Calculated properties

[DFT (r2SCAN)] rhombohedral GeC₃Cl (R32, rhombohedral): volume = 18 Å³ per atom
[DFT (r2SCAN)] rhombohedral TaTiPbKO₆ (R3m, rhombohedral): volume = 13 Å³ per atom
[hybrid DFT (HSE06)] hexagonal perovskite Nb₄Ba₅O₁₅: volume = 14 Å³ per atom [experimental value: volume = 14.28 Å³/atom (298 K, diffraction)]
[r2SCAN+rVV10] P4Se3 (R3m): volume = 26 Å³ per atom
[HSE06+D3] CdI2-type germanium disulfide: volume = 19 Å³ per atom [experimental value: GeS2 (I-42d): volume = 22.88 Å³/atom (diffraction)]
[DFT (r2SCAN)] monoclinic Hf₃CN (C2/m, monoclinic): volume = 14 Å³ per atom
[r2SCANh] tetragonal Mg₃SrSiN₄ (P4₂/m, tetragonal): volume = 12 Å³ per atom [experimental value: Mg3SrSiN4 (I41/a): volume = 12.40 Å³/atom (293 K, diffraction)]
[hybrid DFT (HSE06)] trigonal Mo₂Zn₂Li₂O₉ (P3̄c1, trigonal): volume = 10 Å³ per atom